DFT results

## FeCo₂(001) slab [I4/mmm], 5.3-Å-thick slab
LDA results
magnetization M: 1.96 μ_B/atom

## D03 Fe₃Al(110) slab, 6.1-Å-thick slab
LDA results
magnetization M: 1.66 μ_B/atom

## PbO-type FeTe, atomically thin sheet, 2 ML
rev-vdW-DF2 results
magnetization M: 0.99 μ_B/atom

## La₆TiVO₁₂ [P-62m]
HSEsol results
magnetization M: 0.13 μ_B/atom

## VCrP₂Se₈ [C2], atomically thin sheet, 2 ML
r2SCAN+rVV10 results
magnetization M: 0.42 μ_B/atom

## CrNbO4 [I-4m2]
r2SCAN results
magnetization M: 0.50 μ_B/atom

## CoPd [R-3m]
PBEsol results
magnetization M: 1.11 μ_B/atom
measured: CoPd (Fm-3m): saturation moment per atom = 1.16 μB (extrapolated to 0 K and infinite field, magnetic induction)

## Na₂CuO₂(010) slab [Immm], 9.1-Å-thick slab
r2SCAN results
magnetization M: 0.20 μ_B/atom

## TiVO4 [P21]
r2SCAN+rVV10 results
magnetization M: 0.17 μ_B/atom

## CoAg(11-20) slab [R-3m], 8.0-Å-thick slab
PBEsol results
magnetization M: 0.84 μ_B/atom

## B27 FeB(010) slab, 5.9-Å-thick slab
PBEsol results
magnetization M: 0.63 μ_B/atom

## NiPd3 [Pm-3m]
PBE results
magnetization M: 0.33 μ_B/atom

## NbV₃O₈ [C222]
PBEsol results
magnetization M: 0.33 μ_B/atom

## VSe₂ [P-3m1]
r2SCAN results
magnetization M: 0.34 μ_B/atom

## Fe₄Co(001) slab [I4/mmm], 21.1-Å-thick slab
PBEsol results
magnetization M: 2.40 μ_B/atom

## Fe₂AsCl [P4mm], atomically thin sheet, 2 ML
LDA results
magnetization M: 1.19 μ_B/atom

## Ti₃CrN₄(010) slab [C2/m], 4.4-Å-thick slab
r2SCAN results
magnetization M: 0.30 μ_B/atom

## Zr₂SnMoTe₈ [P2/m]
HSE03 results
remark: not the ground state
magnetization M: 0.12 μ_B/atom

## La2ScFeO6 [P-6m2]
PBE results
remark: not the ground state
magnetization M: 0.43 μ_B/atom

## CoIr₂(0001) slab [P-3m1], 19.1-Å-thick slab
RPBE results
magnetization M: 0.59 μ_B/atom

## NbMn(010) slab [Cmmm], 8.9-Å-thick slab
PBEsol results
magnetization M: 0.30 μ_B/atom

## YFe3 [R-3m]
LAK results
magnetization M: 1.57 μ_B/atom
measured: saturation moment per atom = 1.31 μB

## CrOBr, atomically thin sheet
revPBE results
magnetization M: 1.00 μ_B/atom

## LaAlFe2O6 [R32]
r2SCAN results
magnetization M: 0.98 μ_B/atom